Simulation summary

Within HSE06, ordered Hf$_{1.5}$Ti$_{0.5}$BiP (P3m1, no. 156) is found to have an enthalpy of formation of -0.92 eV/atom.
Within HSE06, Ag3AuSe2 (R32) (remark: doubtful: it includes the strain energy of another functional's geometry) is found to have an enthalpy of formation of -0.13 eV/atom. In experiments on Ag3AuSe2 (I4132), the formation enthalpy is -77 kJ/mol (at 298 K, by galvanic cell measurements).
Pb$_{3}$CdSeTe$_{3}$ (Cm, no. 8) was studied in HSE06, where its enthalpy of formation equals -0.48 eV/atom.
Within SevenNet-0 (machine-learned potential), ordered Hf$_{0.25}$Ti$_{0.75}$Br$_{2.5}$I$_{0.5}$ (Cm, no. 8) (remark: doubtful: it includes the strain energy of another functional's geometry) is found to have an enthalpy of formation of -1.35 eV/atom.
CsNaMgO$_{2}$ (C2/c, no. 15) was studied in r2SCAN, where its enthalpy of formation equals -1.96 eV/atom.
Within SOGGA, RaMnSbF (P4/nmm) (remark: not the ground state; doubtful: it includes the strain energy of another functional's geometry) is found to have an enthalpy of formation of -1.51 eV/atom.
Within PBEsol, Ca4Pd2N (I4/mmm) is found to have an enthalpy of formation of -0.59 eV/atom.
Pd3Zn2Al2 (R-3m) was studied in MACE-MPA-0 (machine-learned potential), where its enthalpy of formation equals -0.63 eV/atom.
Within r2SCAN, Ni$_{5}$Cu$_{2}$ (C2/m, no. 12) (remark: doubtful) is found to have an enthalpy of formation of 0.04 eV/atom.
TiTaSb (I4/mmm) was studied in HSE06 (remark: doubtful: it includes the strain energy of another functional's geometry), where its enthalpy of formation equals -0.42 eV/atom.
Within HSE06, Cu8GaSiGe (Imm2) is found to have an enthalpy of formation of -0.04 eV/atom.
ZrPt$_{5}$Zn$_{4}$ (P4/mmm, no. 123) was studied in LDA (remark: doubtful: it includes the strain energy of another functional's geometry), where its enthalpy of formation equals -0.64 eV/atom.